According to DFT-r2SCAN, triclinic ZnGaF5 [P-1] has a volume of 11.3 Å³/atom.
According to r2SCANh, Mn2PdF6 [Cm] has a volume of 13.4 Å³/atom.
According to DFT-PBEsol, Ni3Sb [Pmmn] has a volume of 12.4 Å³/atom. In the lab, it shows a volume of 13.02 Å³/atom (diffraction).
At the DFT-r2SCAN level, monoclinic BiAuO2 [P2_1/m] shows a volume of 17.6 Å³/atom.
At the r2SCAN+U level, triclinic perovskite BiNiO3 shows a volume of 11.8 Å³/atom.